Computed values

Crystal & Space group & Case & Theory & Volume [Å³ per atom] & experimental value \\
\hline
cubic Mg₂Sn & - & - & PBE+D3(BJ) & 25 & volume 25.80 Å³/atom (diffraction) \\
Ga₇P₄Sb₃ & No. 8 & -0.75% biaxial strain in the (001) plane & DFT (PBE) & 24 & - \\
ZrTi₂Si₂Ge & No. 65 & +0.75% uniaxial strain along [100] & PET-OMat-S (machine-learned potential) & 16 & - \\
ordered WS₀.₅Se₁.₅ & No. 164 & - & PBE+D3(BJ) & 19 & - \\